Computed values

PET-OMAD-S (machine-learned potential) run on rock-salt TaC (Fm-3m), -0.8% biaxial strain in the (001) plane finished: cell volume per atom = 10.8 Å3/atom; vs expt.: unstrained TaC (Fm-3m): volume 11.04 Å³/atom (diffraction)
DFT-PBE run on BaCeNCl3 (Ima2) finished: cell volume per atom = 26.3 Å3/atom
DFT-PBEsol run on ordered Cd0.5Zn0.5Sc2O4 (#216) finished: calculated electronic band gap = 3.03 eV
DFT-PBE run on ordered In0.75Ga0.25N (#156), ε = +1.6% along [0001], all other strain components zero finished: mean distance to the closest neighbouring atom = 2.109 angstrom, smallest first-neighbour distance of nitrogen = 1.967 angstrom, distance from nitrogen to the furthest atom in its first coordination sphere = 2.224 angstrom
WC run on In3Ga3N4As2 (P3m1), -0.5% biaxial strain in the (10-10) plane finished: density of states within about 0.4 eV of the Fermi energy = 0.076 states/eV per atom
PBE+D3(BJ) run on LiLaF4 (#187) finished: E_form = -3.78 eV atom⁻¹
PET-OMAD-S (machine-learned potential) run on TiRuV4W2O20 (Pm) finished: cell volume per atom = 15.4 Å3/atom
MACE-MPA-0 (machine-learned potential) run on V4Ni4GaSi3 (#215) (remark: without LO-TO splitting) finished: maximum zone-center phonon frequency (no LO-TO splitting) = 329 cm-1
DFT-PBE run on Hf2SnGeO8 (Immm), -0.5% biaxial strain in the (100) plane finished: cell volume per atom = 11.9 Å3/atom
DFT-PBE run on ordered Mg0.5Zn0.5SnO3 (#8) finished: calculated direct band gap = 1.690 eV
PBE+D3(BJ) run on ordered In0.5Ga0.5S0.25Se0.75 (#160) finished: electron effective mass = 0.10 m0
SevenNet-0 (machine-learned potential) run on MgZn2S2Se (#156) finished: second-order elastic constant C44 = 20.63 GPa
DFT-PBE run on ordered Si0.5Ge0.5 (#44) finished: calculated electronic band gap = 0.37 eV; vs expt.: Si0.5Ge0.5 (alloy, amorphous): optical gap 1.45 eV (film, hydrogenated a-Si,Ge:H, about 50 at.% Ge, glow discharge, Tauc plot)
DFT-r2SCAN run on cadmium (#166) finished: cell volume per atom = 21.9 Å3/atom; vs expt.: Cd (P63/mmc): volume 21.59 Å³/atom (diffraction)
DFT-PBE run on GeZr2O6 (Immm) finished: E_form = -2.49 eV atom⁻¹
PET-OMat-S (machine-learned potential) run on Pb5S2Se3 (R-3m) finished: G_VRH = 24.02 GPa, Hill-averaged Young's modulus = 61.63 GPa, second-order elastic constant C11 = 78.26 GPa, second-order elastic constant C12 = 26.60 GPa, second-order elastic constant C13 = 37.64 GPa, second-order elastic constant C33 = 65.59 GPa